We ran WC on Ba2ZrTiO6 in Pmm2 and found that its calculated band gap is 2.17 eV. In the lab, Ba2ZrTiO6 (alloy, Pm-3m) shows a band gap of 3.3 eV (diffuse reflectance).

When ordered NbAs0.125P0.875 in C2 (+1.5% (001) biaxial strain) is calculated with DFT (PBE), the calculated band gap is 0.00 eV.

We ran HSE06@PBE on LiSbTe2 in R3m and found that its calculated band gap is 0.61 eV.

We ran optB88-vdW on a sheet of V2GeO2 and found that its calculated band gap is 0.00 eV.

When cubic SnHfO3 (at a pressure of 3 GPa) is calculated with DFT (PBE), the calculated band gap is 1.79 eV.

We ran DFT-LDA on cubic perovskite lithium tantalate and found that its calculated band gap is 2.20 eV. Experimentally, LiTaO3 (R3c) has a band gap of 4.8 eV.

We ran r2SCAN+D3(BJ) on ordered Ge0.25Si0.75O2 in P3 (-0.5% (0001) biaxial strain) and found that its calculated band gap is 5.53 eV.

We ran HSE06@PBE on matlockite-type BaFI and found that its calculated band gap is 4.99 eV.

We ran PW91 on TiCo2Al in P4/mmm and found that its calculated band gap is 0.00 eV.

When zircon-type yttrium arsenate is calculated with DFT (PBEsol), the calculated band gap is 3.64 eV.

We ran BLYP on ordered VSn0.5Ge0.5 in Pmmm (at a pressure of 8 GPa) and found that its calculated band gap is 0.00 eV.

When PtFe3SiS2 in R-3m is calculated with DFT (PBE), the calculated band gap is 0.00 eV.

When ZnCd3S4 in P-43m is calculated with PBE0@PBE, the calculated band gap is 3.00 eV.

When titanium orthosilicate in F-43m is calculated with GW (G₀W₀@PBE), the calculated band gap is 7.03 eV.

We ran GLLB-SC on Ge2Sb2S2Te3 in Cm (at a pressure of 6 GPa) and found that its calculated band gap is 0.24 eV.

We ran HSE06@PBE on Li2CdZnF6 in R3 (+1.6% uniaxial strain along [11-20]) and found that its calculated band gap is 6.26 eV.